Hf2NiAl3 (R-3m) by MACE-MPA-0 (machine-learned potential) → cell volume per atom 16.4 Å³/atom
Pb3Cd5S8 (P3m1) by r2SCAN → lattice parameter along the a axis 4.208 angstrom, c 29.98 angstrom, mass per unit volume 5.200 g/cm^3, average nearest-neighbor distance ⟨dNN⟩ 2.611 angstrom
W₂Mn₃Au (P6₃/mmc, hexagonal) by MACE-MPA-0 (machine-learned potential) → polycrystalline shear modulus in the Voigt-Reuss-Hill approximation 78.29 GPa, polycrystalline Young's modulus (Hill) 213.3 GPa, C11 388.5 GPa, C12 217.5 GPa, C13 194.1 GPa, C33 348.0 GPa
RbLiSnF₆ (P312, trigonal) by HSE06 → computed VBM–CBM gap 7.94 eV
demicheleite-(Br) (bismuth sulfobromide) by r2SCAN+D3(BJ) → mass per unit volume 6.469 g/cm^3, average nearest-neighbor distance ⟨dNN⟩ 2.748 angstrom, lattice parameter along the a axis 8.235 angstrom, b 4.060 angstrom, c 9.856 angstrom, avg. NN distance at the Br site (2 neighbors) 3.031 angstrom [expt.: density = 6.83 g/cm³ (298 K, X-ray), a = 8.155, b = 4.064, c = 9.86 Å (powder X-ray diffraction, on the paper's own axes)]
ordered Fr₂KI₀.₅Cl₂.₅ (P3̄m1, trigonal), P = 4 GPa by HSE06 → change in cell volume -17.71 %
LiScRhSb (F4̄3m, cubic) by HISS → cell volume per atom 16.1 Å³/atom
Mn₅Ni (Amm2, orthorhombic), +2% uniaxial deformation along [010] by r2SCAN → lattice parameter along the a axis 3.923 angstrom, b 2.498 angstrom, c 12.79 angstrom, mass per unit volume 8.832 g/cm^3, average nearest-neighbor distance ⟨dNN⟩ 2.414 angstrom, shortest center-to-vertex distance in the Mn coordination polyhedron 2.401 angstrom
InGa₆As₃Sb₄ (R3m, rhombohedral) by SevenNet-l3i5+D3(BJ) (machine-learned potential) → cell volume per atom 26.6 Å³/atom
La2Au3AlSn4 (P-4m2) by PBEsol → formation enthalpy -0.59 eV per atom
hexagonal Mn3Sn (P63/mmc), at 2 GPa by r2SCAN → DOS within ~0.2 eV of EF 0.762 states/eV per atom, near-EF spin polarization -49.94 %, polycrystalline shear modulus in the Voigt-Reuss-Hill approximation 59.39 GPa, polycrystalline Young's modulus (Hill) 138.5 GPa, C11 137.0 GPa, C12 31.62 GPa
Mg₃Al₂P₄ (C2/c, monoclinic), P = 6 GPa by r2SCAN → cell volume per atom 18.1 Å³/atom
TaTi₃O₈ (R3̄, rhombohedral) by r2SCAN → formation enthalpy -3.05 eV per atom
AgAuPbO₂ (C2/c, monoclinic) by LDA (remark: doubtful: it relaxed to a cell whose proportions differ from the given one's by over 8%) → formation enthalpy -0.68 eV per atom
LiGaC₄N₄ (P4̄3m, cubic) by AM05 (remark: doubtful) → me* 2.60 m_e
PbSn₂ZnSe₄ (P4mm, tetragonal) by r2SCAN → mass per unit volume 6.520 g/cm^3, average nearest-neighbor distance ⟨dNN⟩ 2.747 angstrom, lattice parameter along the a axis 4.219 angstrom, c 11.81 angstrom, avg. NN distance at the Se site (6 neighbors) 2.978 angstrom
InGa2B2As5 (R3m) by PBEsol → formation enthalpy 0.09 eV per atom
ordered W₁.₅Mo₀.₅Si (Fmm2, orthorhombic) by WC → DOS within ~0.2 eV of EF 0.617 states/eV per atom
TiMo4 (C2/m), +3% biaxial strain in the (010) plane, other dimensions held by r2SCAN → DOS within ~0.2 eV of EF 0.637 states/eV per atom, energy difference ΔE with respect to the unstrained lattice 41.43 meV per atom, ⟨σ∥⟩ (tension positive) 13.59 GPa
LiCr2IO6 (R3) by HSE06 → computed smallest direct gap 3.540 eV, maximum local spin moment 2.810 μ_B
SrTaNO2 (Ima2) by HSE06 → computed smallest direct gap 1.801 eV [expt.: SrTaNO2 (alloy, I4/mcm): band gap = 2.2 eV]
Ta₃WS₆ (R3, rhombohedral), +1.6% uniaxial deformation along [112̄0] by HSE06 → DOS within ~0.2 eV of EF 0.391 states/eV per atom
PtAu (Cmmm, orthorhombic) by RPA@r2SCAN (remark: doubtful: it includes the strain energy of another functional's geometry) → formation enthalpy 0.04 eV per atom
Pd₃TeSSe₄ (P3m1, trigonal), +1.5% biaxial strain in (0001), no Poisson relaxation by LDA → DOS within ~0.2 eV of EF 0.448 states/eV per atom